Ca6S6Se2Sn (space group Fm-3m) by mBEEF => mean atomic volume 25.9 Å³ per atom
barium silver tin antimonide (BaAgSnSb) (space group Cmcm), at the lattice parameters of BaCuSnSb by HSE06 => near-Fermi-level density of states (DOS, window half-width ≈ 0.2 eV) 0.296 states/eV per atom
KIrTe2 (space group P-3m1) by HSE06 => ΔEf -0.73 eV per atom
Cu2SSc2Te3 (space group C2), ε_biax = +1% in the (100) plane by r2SCANh+SOC => calculated E_gap 0.39 eV
GeSiO4 (space group Cmmm), -3% biaxial strain in the (001) plane, other dimensions held by HSE06+BSE => refractive index at 589 nm including excitonic effects 1.894
Mn-Co-In compound Mn2CoIn (space group F-43m) by HSE06 (remark: not the ground state) => wavenumber of the lowest-lying optical phonon at the Brillouin zone centre (negative if imaginary) 132.9 cm^-1
CNNaO (space group R3m), 5 GPa by LDA => direction-averaged hole mass mh (harmonic mean) 1.968 m0
HfZrV2Si2 (space group I4mm) by HSE06 => elastic constant C33 360.9 GPa, elastic constant C44 118.1 GPa, ν_VRH 0.301
La2TeS (space group R3m) by r2SCAN => mean atomic volume 29.9 Å³ per atom
HgTlInSnI4 (space group Cm) by r2SCAN => mass per unit volume 6.055 g/cm³, mean nearest-neighbor separation 3.247 Å, unit-cell edge length a 14.44 Å, cell parameter along the b axis 4.693 Å, lattice parameter c 10.09 Å, cell angle beta (conventional cell) 113.1 °
F4H2KRb (space group I422) by LDA => mean atomic volume 13.2 Å³ per atom
rhombohedral BaTiO3 (space group R3m) by r2SCAN (remark: without LO-TO splitting) => highest-frequency Γ mode without LO–TO splitting 542 cm^-1 [experimental value: highest zone-centre phonon 522 cm⁻¹ (single crystal, Raman scattering)]
As2Ca3La3PS3 (space group Cm) by PBEsol (remark: doubtful) => conduction-band effective mass 0.30 m0
manganese gallium carbide (Mn2GaC) (space group C2/m) by PBEsol (remark: doubtful: it relaxed to a cell whose proportions differ from the given one's by over 8%) => ΔEf -0.17 eV per atom
Na5F4Br (space group I4/m) by LDA => calculated E_gap 5.03 eV
bismuth oxysulfide (space group P-3m1), ε_biax = +1% in the (0001) plane by PBEsol => wavenumber of the lowest-lying optical phonon at the Brillouin zone centre (negative if imaginary) 69.34 cm^-1
Mg2HgGe (space group Fm-3m) by LDA (remark: without LO-TO splitting) => highest-frequency Γ mode without LO–TO splitting 204 cm^-1
La-Y-Ag-Zn compound LaYAgZn (space group F-43m) by PET-OMat-S (machine-learned potential) => ΔEf -0.31 eV per atom
titanium palladium platinum germanide (Ti4Pd3PtGe4) (space group P-43m) by BEEF-vdW => bulk modulus B0 128 GPa
GaInNSb (space group P4/nmm) by r2SCAN (remark: without LO-TO splitting) => highest-frequency Γ mode without LO–TO splitting 547 cm^-1
Au2GeSTe2 (space group P3m1) by PET-OMat-S (machine-learned potential) (remark: without LO-TO splitting) => highest-frequency Γ mode without LO–TO splitting 177 cm^-1
B2GaAl2N5 (space group I-4m2) by PBEsol => bulk modulus B0 249 GPa
Au2CdZn3AlGaS8 (space group P1) by r2SCAN => G_Hill 23.43 GPa, Hill-averaged Young's modulus 61.95 GPa, ν_VRH 0.322, vL (polycrystal) 4.152 km s⁻¹, transverse wave speed cT in a polycrystalline solid 2.127 km s⁻¹
strontium magnesium platinum germanide (SrMgPtGe2) (space group I-4m2), ε_biax = +0.75% in the (001) plane by LDA => near-Fermi-level density of states (DOS, window half-width ≈ 0.2 eV) 0.357 states/eV per atom